Formula  Symmetry  System  experiment  Method  Volume [Å³ per atom]
K2CaP4O12  I-4  -  -  r²SCAN  14.4
vacancy-ordered double perovskite Cs2HfCl6  -  -  -  GGA-PBE  34.5
MnSc2CrO6  P21/c  -  -  r²SCAN  10.2
Ba11Gd4O17  P-1  -  -  r²SCAN  20.1
CsKPa2Se6  R32  -  -  r²SCAN+rVV10  32.5
W3BeB  P4/nmm  -  -  GGA-PBE  12.2
Sr2CoGaO5  P1  -  -  r²SCAN+U  13.2
BaCu3P3  Pm-3n  -  -  r²SCAN  18.9
LiAsO2  Pca21  -  -  r²SCAN  13.7
NaTl2LuF6  I4/m  -  -  HSE  17.5
Zr3Al2  P42/mnm  -  -  r²SCAN  20.5
RaBaSiS4  Pnma  -  -  r²SCAN+rVV10  26.4
K3CrMn2P3  C2/m  -  -  r²SCAN  22.7
Mo2NH  I41/amd  -  -  r²SCAN  9.4
CuMg2AlSe4  Pmn21  -  -  r²SCAN  23.9
NaAlO2  P41212  -  -  r²SCAN  12.4
NaYSn  P63/mmc  -  -  r²SCAN  26.9
Tl2Mg2Pt3Se6  R-3m  -  -  r²SCAN+rVV10  23.1
Pb2(SO4)(S2O3)  Cm  -  -  GGA-PBE  18.3
RbPt2In2  I4/mmm  no spin  -  r²SCAN  24.4
Ba2Y2Sc4O11  Amm2  -  -  GGA-PBE  14.1
Rb3Mn2F9  C2  -  -  r²SCAN+U+rVV10  15.0
CaC2-II  C2/c  -  CaC2 (P-1): volume = 16.32 Å³/atom (diffraction)  r²SCAN  16.1
Na2CaPbO4  P2/c  -  -  r²SCAN  13.1